DFT results

Formula	Space group	Case	Theory	Result	experiment
Cu3Rh4Ge2	P-3m1	-	MACE-MPA-0 (machine-learned potential)	stiffness matrix element C44 58.90 GPa; isotropic Poisson ratio (VRH) 0.354; longitudinal acoustic velocity (polycrystalline average) 5.086 km/s; vt (polycrystal) 2.418 km/s; Debye temperature from elastic constants 340.7 K	-
RhPd₃	#139	at the lattice parameters of RhCu₃	LDA+SOC	density of states within about 0.2 eV of the Fermi energy 1.617 states/eV per atom	-
Cd4SnSiO8	F-43m	-	DFT (PBEsol)	frequency of the lowest Γ-point optical mode (negative values denote imaginary frequencies) 49.94 cm⁻¹; linear birefringence (e-ray index minus o-ray index) 0.000	-
LuScS₂BrCl	#25	-	HSE06+D3	calculated minimum direct band gap 3.412 eV	-
NaIrS₂	#166	-	LDA+SOC	harmonic average of the effective mass of holes over crystal directions 0.978 m0	-
LiZrPtGa	#216	(001) biaxial strain, ε∥ = +4.5%, ε⊥ = 0	SCAN+rVV10	strain energy per atom 58.02 meV/atom; mean in-plane stress σ∥ (positive = tensile) 12.32 GPa	-
Ir₃PtGe₄	#123	-	DFT (r2SCAN)	cell volume per atom 14.8 Å³ per atom	-
Hf₂GaN	#194	-	MACE-MPA-0 (machine-learned potential)	cell volume per atom 15.5 Å³ per atom	-
MoNi2P2	P-3m1	-	PBEsol+DMFT	largest long-lived d-shell local moment in the paramagnetic state 0.204 Bohr magnetons; highest instantaneous on-site magnetic moment of the d electrons 1.807 Bohr magnetons; quasiparticle mass renormalization 1.236	-
Ti₂PtS₄Se₂	#156	-	rVV10	density of states within about 0.2 eV of the Fermi energy 0.243 states/eV per atom	-
Zn₂InAl₃O₈	#166	-	DFT (r2SCAN)	frequency of the lowest Γ-point optical mode (negative values denote imaginary frequencies) 140.6 cm⁻¹; κl,avg (300 K) 18.75 W/mK; lattice thermal conductivity κ⊥ (normal to c) at 300 K 16.88 W/mK; lattice thermal conductivity parallel to c (300 K) 22.48 W/mK; direction-averaged lattice contribution to the thermal conductivity at 300 K with every element isotopically pure 18.98 W/mK	-
ZrIrAl	#194	-	SCAN+rVV10	calculated E_gap 0.00 eV	-
Sc₃In₂N₅	#139	-	DFT-LDA	cell volume per atom 11.4 Å³ per atom	-
BaCa₂Zn₂	#65	-	SOGGA	calculated E_gap 0.00 eV	-
FrLuSe₂	#166	-	DFT (r2SCAN)	cell volume per atom 32.1 Å³ per atom	-
Be₂Zn₂TeSe₃	#6	(100) biaxial strain, ε∥ = +2%, ε⊥ = 0	DFT (PBEsol)	static dielectric constant κ 9.7	-
Na₂AuCoO₄	#8	biaxial ε∥ = -0.75%, (100) plane	PBEsol+DMFT	largest long-lived d-shell local moment in the paramagnetic state 2.009 Bohr magnetons; highest instantaneous on-site magnetic moment of the d electrons 2.180 Bohr magnetons	-
BeHgCdSe3	Imm2	-	WC	CBM effective mass 0.05 m0	-
Au₆BSn₂	#225	-	HSE12	calculated E_gap 0.00 eV	-
FrLuTe₂	#194	-	DFT (r2SCAN)	theoretical density 6.921 g/cm3; ⟨dNN⟩ 3.265 Å; a 4.471 Å; unit-cell parameter c 18.11 Å; Te-site bond length averaged over the 3 nearest neighbours 3.065 Å	-
VNb₂TaC₄	#47	-	r2SCAN+D3(BJ)-ATM	density of states within about 0.2 eV of the Fermi energy 0.400 states/eV per atom	-
TaNbRu₃	#63	-	rev-vdW-DF2	calculated E_gap 0.00 eV	-
Ti2BiAs3	Fmm2	-	r2SCAN+rVV10	density of states within about 0.4 eV of the Fermi energy 0.287 states/eV per atom	-
MgGaAlSeS₂Te	#1	-	DFT (PBEsol)	static dielectric constant κ 9.3	-
Fr2PdH6	Fm-3m	-	DFT (r2SCAN)	frequency of the lowest Γ-point optical mode (negative values denote imaginary frequencies) 43.93 cm⁻¹; mean high-frequency relative permittivity 2.763; polarization-averaged long-wavelength refractive index 1.662; linear birefringence (e-ray index minus o-ray index) 0.000	-
Ta4ZnAlN2	P-6m2	on the lattice of V4ZnAlN2	DFT (PBEsol)	calculated E_gap 0.00 eV	-
Hg₃ZnS₄	#121	-	revM06	calculated minimum direct band gap 2.355 eV	-
cubic titanium dioxide	#225	-	hybrid DFT (HSE06)	calculated minimum direct band gap 3.393 eV	TiO2 (anatase, I41/amd): smallest direct gap = 3.98 eV (experiment quoted from earlier work)
CaZnOSe	#186	-	hybrid DFT (HSE06)	formation energy from the elements -1.91 eV per atom	-
In	R-3m	-	DFT-LDA	cell volume per atom 30.3 Å³ per atom	In (I4/mmm): volume = 25.49 Å³/atom (diffraction)
Pb₂ZnS₃	#63	-	DFT (r2SCAN)	calculated E_gap 0.88 eV	-
Pt3AuZn4	P4/mmm	-	DFT (PBEsol)	formation energy from the elements -0.48 eV per atom	-